DFT results

- AgCa3S8Y3 (R-3m, No. 166), neutral silver-on-yttrium antisite (AgY), 30 atoms per supercell, pure elements as reference: PBEsol defect formation energy 4.99 eV
- RhRu3Sc4 (Fmmm, No. 69): PBEsol mean density of states in a window of roughly ±0.4 eV centred on EF 0.694 states/eV per atom
- Cs2O3Te (P3, No. 143), gallium dopant on a tellurium site (GaTe), 1/6 substitution: PBEsol substitutional energy 1.35 eV
- GaKSe2 (C2/c, No. 15), (001) surface plane, 16.1 Å thick layer: r2SCAN+rVV10 E_vac − E_VBM 5.60 eV
- Ag3LaSb2 (P-3m1, No. 164), neutral lanthanum interstitial (La_i), 36 atoms per supercell, pure elements as reference: MS0 (remark: doubtful: it includes the strain energy of another functional's geometry) defect formation energy 2.47 eV
- Ni5Si (C2/m, No. 12): SevenNet-l3i5 (machine-learned potential) atomic volume 10.7 Å³/atom
- L12 MnNi3: MEAM (force field) atomic volume 11.3 Å³/atom [measured: volume 11.60 Å³/atom (diffraction)]
- Au2BaBiSb (P4/nmm, No. 129), (100) surface plane, 4.9 Å thick layer: PBEsol mean density of states in a window of roughly ±0.2 eV centred on EF 0.282 states/eV per atom
- GaGe3In4Zn4 (P1, No. 1): r2SCAN mean density of states in a window of roughly ±0.4 eV centred on EF 0.334 states/eV per atom
- Sc8Se5Te7 (P1, No. 1): HSE06 density ρ 4.947 g/cc, mean nearest-neighbour (NN) spacing 2.761 Å, a 7.000 Å, b-axis lattice constant 7.006 Å, lattice parameter c 12.65 Å, mean separation ⟨d⟩ between tellurium and its 4 closest neighbors 2.901 Å
- O8SiZr3 (I-42m, No. 121), sulfur dopant on an oxygen site (SO) (4-fold site), 1/32 substitution: HSE06 calculated maximum gap around the Fermi energy 4.562 eV, calculated HOMO-LUMO gap 4.562 eV
- RuRh2Pt6 (C2/m), (001) surface, 7.8 Å film: PBEsol surface formation energy 2.67 J/m^2
- SrPt2As2 (P21/c), (010) surface, 6.7 Å film: r2SCAN surface formation energy 0.74 J/m^2
- Pt2NiAgAl6 (P3m1), (11-20) surface, 8.4 Å film: PET-OMat-S (machine-learned potential) surface formation energy 1.22 J/m^2
- Cr2MoN4Nb (P3m1, No. 156), neutral vacancy on the chromium sublattice (VCr) (site 2 of 2), 32 atoms per supercell, pure elements as reference: r2SCAN (remark: doubtful: the cells may be in different spin or electronic states, so their differences needn't come from the stated change) defect formation energy -1.58 eV
- AlGaSe3, neutral vacancy on the aluminum sublattice (VAl) in a sheet, 60-atom supercell: r2SCAN (remark: doubtful) vacuum work function 6.18 eV